DFT results

Calculations on orthorhombic HfTa2Nb2C5 (Imm2) with PBE yield an atomic volume of 11.5 Å³/atom.

Calculations on Pt3Ge (C2/m) (at 12 GPa) with PBEsol yield a maximum distance from Ge to its first-shell neighbors of 2.565 Å and a relative volume variation of -4.465 %.

With PBEsol, we obtain for Pd2SiGe (Pmc21) (on the lattice of Ni2SiGe) a density of states within about 0.2 eV of the Fermi energy of 0.179 states/eV per atom.

In experiments on unstrained SiO2 (amorphous, fused silica), the band gap is 9.0 eV (298 K). With HSE06@PBE, we obtain for high quartz (silica) ((0001)-plane biaxial strain: -0.8%) a calculated bandgap energy of 7.46 eV.

With PBE, we obtain for Mo2PtNi (P2/m) a frequency of the lowest Γ-point optical mode (negative values denote imaginary frequencies) of 56.89 1/cm.

With PET-OMat-S (machine-learned potential), we obtain for hexagonal PdNiSi (P-62m) ((11-20)-plane biaxial strain: +1%) an elastic strain energy of 1.750 meV atom⁻¹ and an average in-plane stress (tensile positive) of 2.169 GPa.

Calculations on CuZn5O6 (P31m) with PBE yield a magnetic moment of 0.08 μB per atom.

Calculations on trigonal Ti2NbN3 (P-3m1) (uniaxially strained by +1.5% along [0001]) with BLYP yield a calculated bandgap energy of 0.00 eV.

Experiment gives ZnTe (F-43m) a band gap of 2.26 eV (298 K). With PBE0@PBE, we obtain for ZnTe (F-43m) a calculated E_g (direct) of 2.612 eV.

Calculations on ZrTa4C5 (R-3m) (+1.5% biaxial strain in the (0001) plane) with PET-OMAD-S (machine-learned potential) yield an atomic volume of 11.4 Å³/atom.

Calculations on trigonal Ta3Nb3C4 (P3m1) (using the Hf3Nb3C4 cell parameters) with PBEsol (remark: doubtful: the average over energy may be far from the value at the Fermi level itself, and can even change the other way) yield a density of states within about 0.2 eV of the Fermi energy of 0.682 states/eV per atom.

Calculations on trigonal InGa2N3 (P3m1) (uniaxially strained by -1.2% along [1-100]) with PBEsol yield an average electron effective mass of 0.07 mₑ.

Experimentally, Sn (I41/amd) has a shear modulus of 20 GPa and a Young's modulus of 55 GPa (298 K). Calculations on lonsdaleite-type tin with GFN1-xTB (tight binding) yield a Hill shear modulus of 20.76 GPa, a Young's modulus E in the Hill approximation of 55.63 GPa, a single-crystal elastic constant C11 of 88.62 GPa, a single-crystal elastic constant C12 of 47.48 GPa, a single-crystal elastic constant C13 of 38.03 GPa and a single-crystal elastic constant C33 of 96.42 GPa.

With PBE, we obtain for monoclinic In5P3As2 (Cm) (uniaxially strained by -0.5% along [001]) an elastic strain energy of 0.192 meV atom⁻¹ and a uniaxial stress σ (positive in tension) of -0.447 GPa.

With r²SCAN, we obtain for hexagonal Hf2VNbN4 (P-6m2) an E_form of -1.53 eV per atom.

In experiments on Ga3AlN4 (alloy, P63mc), the band gap is 3.95 eV (film, 106 nm, 300 K, spectroscopic ellipsometry). Calculations on Ga3AlN4 (P3m1) (+1% biaxial strain in the (10-10) plane, other dimensions held) with GW (G0W0@PBE) yield a calculated E_g (direct) of 3.379 eV.

Calculations on ScInN2 (P4/mmm) (-1.5% uniaxial strain along [100], other dimensions held) with PET-MAD-S 1.6 (machine-learned potential) yield a frequency of the lowest Γ-point optical mode (negative values denote imaginary frequencies) of 170.8 1/cm.

With MS2, we obtain for W2V2Ge3Si5 (Pm) (remark: doubtful: it includes the strain energy of another functional's geometry) an E_form of -0.19 eV per atom.

With PBEsol, we obtain for tetragonal Cs2AuGaI6 (P4/mmm) (remark: doubtful) a density of states within about 0.2 eV of the Fermi energy of 0.127 states/eV per atom.

With LDA, we obtain for CuAu-ordered GaAlAs2 (remark: without LO-TO splitting) a maximum zone-center phonon frequency (no LO-TO splitting) of 374 1/cm.

Calculations on corundum-type gallium oxide ((0001)-plane biaxial strain: -1.6%) with PBEsol yield a directionally averaged hole effective mass (harmonic mean) of 1.264 mₑ, an elastic strain energy of 7.572 meV atom⁻¹ and an average in-plane stress (tensile positive) of -7.639 GPa.

With PBE, we obtain for hexagonal GdYN2 (P-6m2) a magnetic moment of 1.75 μB per atom.

With AM05, we obtain for L12 Cu3Ag ((001)-plane biaxial strain: -1%) a density of states within about 0.2 eV of the Fermi energy of 0.272 states/eV per atom, an elastic strain energy of 0.937 meV atom⁻¹ and an average in-plane stress (tensile positive) of -1.394 GPa.

With r²SCAN, we obtain for orthorhombic YAgSTe (Pmm2) ((001)-plane biaxial strain: +1%) a calculated bandgap energy of 0.44 eV.